Calculated properties

K3TaSeTe3 in R3m / DD-r²SCANH / computed band gap 2.76 eV
BiInS3 in P21/m, +0.8% biaxial strain in the (010) plane / r²SCAN+D4+SOC / computed band gap 1.03 eV [experimental value: BiInS3 (Pnma): band gap = 1.3 eV (film, 500 nm, optical absorption)]
Sr2BN2H in R-3m, in the Ba2BN2H lattice / HLE17 / computed band gap 3.67 eV
chalcopyrite MgSiN2 in I-42d / HSE / computed band gap 4.79 eV [experimental value: MgSiN2 (wurtzite-type superstructure, orthorhombic, Pna21): band gap = 5.6 eV (powder, X-ray absorption and emission spectroscopy)]
infinite-layer SrCuO2 in P4/mmm, uniaxial strain ε = +1.5% along [100] / HSEsol / computed band gap 0.00 eV [experimental value: unstrained SrCuO2 (phase not stated): optical gap = 1.8 eV]
Hg3SSe2 in P31m / r²SCAN / computed band gap 0.00 eV
Ti3Pd5 in P4/mmm, +1.5% biaxial strain in the (001) plane / HSE / computed band gap 0.00 eV
ScAu4 in I4/m / HSE / computed band gap 0.00 eV
Sc6Pd3LiAg2 in Immm / HSE / computed band gap 0.00 eV
Nb2PtAu in P4/mmm / optB88-vdW / computed band gap 0.00 eV
ScGaAl2N4 in P2/m / HSE / computed band gap 2.95 eV
Cd4SeTe3 in Pm, -0.5% equibiaxial strain in (001) / GLLB-SC / computed band gap 1.08 eV
MoP in P-6m2, +0.75% shear strain between [11-20] and [1-100] / WC / computed band gap 0.00 eV [experimental value: unstrained MoP (P-6m2): band gap = 0 eV (a metal, no gap)]
Hf2AlC in R3m / HSE03 / computed band gap 0.00 eV
SbAsP6 in R3 / HSEsol / computed band gap 1.27 eV
Ag3NbS2TeSe in Cm / HSE / computed band gap 2.09 eV
BeTe in F-43m, under uniaxial strain of +1% in the [001] direction, other dimensions fixed / DD-RSH-CAM / computed band gap 2.87 eV [experimental value: unstrained BeTe (F-43m): band gap = 2.8 eV (indirect)]
Ta8Ni3C in P422, in the Ta8Si3C lattice / r²SCAN / computed band gap 0.00 eV
SrPbF6 in P312, in the SrSnF6 lattice / GGA-PBEsol / computed band gap 3.88 eV
CdZn2O3 in P3m1 / SCAN0 / computed band gap 2.31 eV
InGaN2 in R3m, +2% biaxial strain parallel to (0001), zero out-of-plane strain / HLE17 / computed band gap 0.52 eV [experimental value: In0.5Ga0.5N (alloy, wurtzite, P63mc): band gap = 1.75 eV (film, 295 K, optical absorption)]
V6IrAu in Pm-3 / optB88-vdW / computed band gap 0.00 eV
In2GaAlSb4 in Amm2 / r²SCAN+D4 / computed band gap 0.25 eV
hexagonal ZnSe / r²SCAN / computed band gap 1.92 eV [experimental value: band gap = 2.8 eV (wurtzite)]
Cd2HgS2Te in Imm2, -1.5% equibiaxial strain in (010) / B1WC / computed band gap 0.83 eV
RbNaPtF6 in P312 / DD-RSH-CAM / computed band gap 10.34 eV
Co3Cu in P4/mmm / vdW-DF / computed band gap 0.00 eV
KGaO2 in Pna21 / HISS / computed band gap 5.94 eV
Zr4GeSi in I422, -3% equibiaxial strain in (100) / HISS / computed band gap 0.00 eV
TiV3C2N2 in I4/mmm / HSE12s / computed band gap 0.00 eV
MgCdZnS3 in P1, on the lattice of MgCdZnSe3 / HSE / computed band gap 2.72 eV
C2BiO3 in C2/m / HSE06+D3 / computed band gap 3.58 eV